Computed values

| Crystal | Symmetry | Case | experiment | Functional | Remark | Result |
|---|---|---|---|---|---|---|
| Hf3Zr3Al6C10 | P3m1 | - | - | PET-OMAD-S (machine-learned potential) | without LO-TO splitting | top optical phonon 804 cm⁻¹ |
| Cs4BiTaF12 | P-3m1 | -3% uniaxial strain along [1-100], other dimensions held | - | PBE | - | calculated smallest direct gap 2.677 eV |
| GeSb2Se2Te2 | - | free-standing 2D crystal | - | HSE06 | doubtful | electron affinity 4.52 eV |
| Nb4ZrC2N3 | P-6m2 | - | - | PBEsol | - | volume 11.2 Å³ per atom |
| Fe4As | P-43m | - | - | r2SCAN | - | calculated band gap 0.00 eV |
| B1 zinc oxide | - | (111) in-plane biaxial strain of -1% | unstrained ZnO (P63mc): volume 11.90 Å³/atom (298 K, diffraction) | PBE | - | volume 10.1 Å³ per atom |
| TbRhSi3 | I4mm | (001) in-plane biaxial strain of -1.5% | - | CHGNet 0.3.0 (machine-learned potential) | - | energy relative to the unstrained cell 0.491 meV/atom; mean in-plane stress, positive in tension -0.376 GPa |
| Y2PCl3 | P4/mmm | +2% uniaxial strain parallel to [110] | - | PBEsol | - | volume 26.4 Å³ per atom |
| Pb2Ge2Se3Te3 | Cm | - | - | LDA | - | energy of formation -0.14 eV per atom |
| GaScN2 | P3m1 | - | - | optB88-vdW | - | calculated band gap 1.99 eV |
| niobium diarsenide | I4/mmm | constrained to the NbSi2 lattice | - | SevenNet-l3i5 (machine-learned potential) | - | lowest optical phonon at the zone centre (negative if imaginary) 174.1 cm⁻¹ |
| AlBN2 | Pmm2 | - | - | r2SCAN | - | calculated smallest direct gap 3.308 eV |
| Ge2SbGaSe5 | P3m1 | - | - | r²SCAN+rVV10 | doubtful: the gap is so narrow that the bands may be crossed or inverted | calculated smallest direct gap 0.462 eV |
| InAlP2 | P3m1 | +1% uniaxial strain parallel to [1-100] | - | PBEsol | - | mean electron mass 0.38 electron masses |
| indium monosulfide | R3m | - | - | PBE+D4 | - | lowest optical phonon at the zone centre (negative if imaginary) 47.05 cm⁻¹ |
| LiLa4CuO8 | Cmmm | +2.4% uniaxial strain parallel to [100] | - | PET-MAD-S 1.6 (machine-learned potential) | - | energy relative to the unstrained cell 3.739 meV/atom; uniaxial stress, positive in tension 3.826 GPa |
| LaGaO3 | Pm-3m | - | - | r2SCAN | - | mean electron mass 0.60 electron masses |
| CdHg3Se4 | P-43m | (001)-plane biaxial strain: -1.5%, cell clamped out of plane | - | Stillinger-Weber (force field) | - | lowest optical phonon at the zone centre (negative if imaginary) 66.18 cm⁻¹ |
| Mo2SSe3 | Pmn21 | (001)-plane biaxial strain: -2.4%, cell clamped out of plane | - | HSE06 | - | calculated smallest direct gap 1.588 eV |
| Pb2NbSnO6 | P4mm | - | - | WC | - | density of states within about 0.2 eV of the Fermi level 0.137 states/eV per atom |
| rocksalt cesium chloride | - | +1% uniaxial strain parallel to [110] | unstrained CsCl (CsCl type, Pm-3m): band gap 8.3 eV (mostly low-temperature values) | HSE06 | - | calculated band gap 6.25 eV |
| K2NiAs2O7 | P21212 | - | - | PBE+U | - | volume 17.1 Å³ per atom |
| Zn2SSe | P3m1 | (0001) in-plane biaxial strain of +0.75% | - | r2SCAN | - | lattice constant a 3.932 Å; lattice constant c 6.384 Å; density 4.698 g/cm³; mean distance to the nearest neighbour 2.371 Å; shortest distance from Zn to its first shell of neighbours 2.336 Å; longest distance from Zn to its first shell of neighbours 2.459 Å |
| rocksalt hafnium nitride | - | - | bulk modulus 260 GPa | AM05 | - | bulk modulus 293 GPa |